PBEsol+D3(BJ) gives SbGaO2Se in P4mm (ε_biax = +0.75% in the (001) plane) a V/N of 16.2 Å³/atom. rVV10 gives fcc krypton a V/N of 42.3 Å³/atom. MACE-MPA-0 (machine-learned potential) gives Sc3PtNi2 in P4/mmm a V/N of 16.6 Å³/atom. rev-vdW-DF2 predicts that H2Cd2O3 in P-3m1 has a V/N of 11.3 Å³/atom. PBEsol predicts that Nb4P5 in I4/m has a V/N of 16.5 Å³/atom. HSE06 predicts that TiAu4 in I4/m (uniaxial strain ε = +1.5% along [100]) has a V/N of 16.9 Å³/atom. PBEsol predicts that YBiO4 in I4_1/amd (ε_biax = -1.6% in the (001) plane) has a V/N of 15.1 Å³/atom. PET-OMat-S+D3(BJ) (machine-learned potential) predicts that KMnF3 in I4/mcm (-3% uniaxial strain along [001]) (remark: not the ground state) has a V/N of 14.9 Å³/atom. In the lab, unstrained KMnF3 (Pm-3m) shows a volume of 14.70 Å³/atom (298 K, diffraction). PET-MAD-S 1.6 (machine-learned potential) predicts that D022 NbPd3 (ε_biax = +2.4% in the (001) plane) has a V/N of 15.7 Å³/atom. In experiments on unstrained NbPd3 (I4/mmm), the volume is 14.90 Å³/atom (diffraction). MACE-MPA-0 (machine-learned potential) predicts that Ti5Co6Cu in Immm has a V/N of 12.8 Å³/atom. HSE06 predicts that Pb3CdSe4 in I4/mmm (at 2 GPa) has a V/N of 26.9 Å³/atom. MACE-MPA-0 (machine-learned potential) gives Fe2Co9Pd in P3m1 (uniaxial strain ε = -2% along [0001]) a V/N of 11.5 Å³/atom. r2SCAN+D4 gives C4H8N10O8 in P-1 a V/N of 9.5 Å³/atom. Measurements on it find a volume of 9.79 Å³/atom (296 K, diffraction). MACE-MPA-0 (machine-learned potential) gives Rh3NiGa2 in P-3m1 (-3% uniaxial strain along [1-100]) a V/N of 13.4 Å³/atom. r²SCAN predicts that Sb2InSn in P4/mmm (ε_biax = -3% in the (001) plane) has a V/N of 27.0 Å³/atom. mBEEF predicts that Co2RhNi2Al5 in P4mm (remark: doubtful) has a V/N of 11.8 Å³/atom.